Simulation summary

BaAg₂TiSSe₃ (Cm, No. 8) | r2SCAN-L | atomic volume 26.5 A^3/atom
VRuCoNi (Pmmm) | MACE-MPA-0 (machine-learned potential) | atomic volume 12.1 A^3/atom
Cs₂GeTe₂ (Ibam, No. 72) | DFT-PBEsol | atomic volume 44.8 A^3/atom
CaFe₂Si₂ (calcium iron silicide) (I4/mmm, No. 139) | SOGGA11 | atomic volume 16.4 A^3/atom
CS₂ (carbon disulfide) (Cmce, No. 64) | DFT (LDA) (remark: doubtful: it relaxed to a cell whose proportions differ from the given one's by over 8%) | atomic volume 21.5 A^3/atom
Sr2Ca2Bi2Se (I4/mmm) | PET-OMAD-S (machine-learned potential) | atomic volume 34.9 A^3/atom
C₁₀H₁₄O₄Ni (P1̄, No. 2) | r2SCAN+rVV10 | atomic volume 8.6 A^3/atom
MnFe₃Ga₄ intermetallic (P4/mmm, No. 123) | DFT-PBEsol | atomic volume 11.8 A^3/atom
Na₂LaYSe₄ (sodium lanthanum yttrium selenide) (P2/m, No. 10) | SevenNet-0 (machine-learned potential) | atomic volume 27.6 A^3/atom
CAuClSe (Cmcm, No. 63), -1% biaxial strain in the (010) plane | HSE06+D3 | atomic volume 29.0 A^3/atom
Hf₂PtSe₆ (hafnium platinum selenide) (R3̄, No. 148) | rev-vdW-DF2 | atomic volume 24.0 A^3/atom
NiPtBi₃ intermetallic (P2₁/m, No. 11), at 4 GPa | PET-OMAD-S (machine-learned potential) | atomic volume 21.8 A^3/atom
Y₂Ag₂Ga₃ intermetallic (C2/m, No. 12) | DFT-PBEsol | atomic volume 19.5 A^3/atom
Mn3Cu2Zn3 (Immm) | DFT-PBEsol | atomic volume 12.5 A^3/atom
NbCr₅ intermetallic (Cmmm, No. 65) | DFT-PBEsol | atomic volume 12.2 A^3/atom
KVN₂ (potassium vanadium nitride) (Fd3̄m, No. 227) | hybrid DFT (HSE06) | atomic volume 17.1 A^3/atom
TaWIr₃Co₃ intermetallic (Amm2, No. 38), at 20 GPa | hybrid DFT (HSE06) (remark: doubtful) | atomic volume 12.8 A^3/atom
BaPbAu₂As₂ (barium lead gold arsenide) (P3̄m1, No. 164) | PET-OMat-S (machine-learned potential) | atomic volume 26.3 A^3/atom
TaWCr2C4 (C2/m) | hybrid DFT (HSE06) (remark: doubtful) | atomic volume 10.0 A^3/atom
Au2CuIn4 (R-3m) | BEEF-vdW | atomic volume 23.9 A^3/atom
Ba3MnSb2O6 (P-3m1) | DFT-PBEsol | atomic volume 16.7 A^3/atom
α-zinc phosphide, -1% biaxial strain in the (001) plane | hybrid DFT (HSE06) | atomic volume 18.5 A^3/atom [lab value: unstrained Zn3P2 (P42/nmc): volume = 18.59 Å³/atom (diffraction)]
K₂ZrPoO₆ (Fm3̄m, No. 225) | DFT (r2SCAN) | atomic volume 14.0 A^3/atom
TaIr3Ga2 (P4/mmm), at 5 GPa | mBEEF | atomic volume 13.8 A^3/atom